- SiGe [Imm2], (010) surface, 5.9 Å film, hydrogen-capped: DFT-PBE VBM depth below vacuum 4.73 eV
- Sc2Ge2S5 [P-3m1], sheet, 1 layer: rev-vdW-DF2 VBM depth below vacuum 6.29 eV
- vacancy-ordered double perovskite cesium hexachlorotitanate (111) surface, 11.8 Å thick: DFT-PBE VBM depth below vacuum 6.61 eV
- RbAuS (100) surface [No. 63], 6.6 Å thick: DFT-PBEsol VBM depth below vacuum 4.42 eV
- Cd2SeTe [P3m1], (11-20) surface, 6.6 Å film: DFT-PBEsol VBM depth below vacuum 5.56 eV
- β-cesium chloride (001) surface, 13.8 Å thick: HSE06@PBE VBM depth below vacuum 6.79 eV [measured: CsCl (Pm-3m): ionisation energy 7.71 eV (photoelectric threshold)]
- GeSiO4 (110) surface [No. 20], 5.0 Å thick: PBE0@PBE VBM depth below vacuum 10.15 eV
- ScGaO3 (100) surface [No. 12], 12.5 Å thick: DFT (LDA) VBM depth below vacuum 6.87 eV
- In5N4As (100) surface [No. 44], 5.5 Å thick: DFT (r2SCAN) VBM depth below vacuum 5.12 eV
- Ge2PBr, P_Br^0 in a sheet, supercell of 32 atoms at an in-plane biaxial strain of +2%: DFT-PBE (remark: doubtful) VBM depth below vacuum 5.34 eV
- rhombohedral antimony selenide, isolated sheet, 1-layer-thick film: r²SCAN+D4 VBM depth below vacuum 5.57 eV [measured: Sb2Se3 (orthorhombic, Pbnm setting, Pnma): ionisation energy 5.13 eV ((100) face, XPS valence band edge and secondary electron cut-off)]
- scandium aluminate (ScAlO3) [No. 161], (11-20) slab, 7.5 Å thick: DFT (LDA) VBM depth below vacuum 6.87 eV
- MgZnO2 (110) surface [No. 123], 6.4 Å thick: PBEsol+U VBM depth below vacuum 5.17 eV
- GaAs, (10-10) film, about 10 Å thick: DFT-PBEsol VBM depth below vacuum 4.95 eV
- In2Ga4SeS5 [No. 8], isolated sheet, 2 layers thick: r²SCAN+D3(BJ) (remark: doubtful) VBM depth below vacuum 5.98 eV
- CaHfO2F2 (11-20) surface [No. 160], 3.7 Å thick: HSE06@PBE VBM depth below vacuum 7.05 eV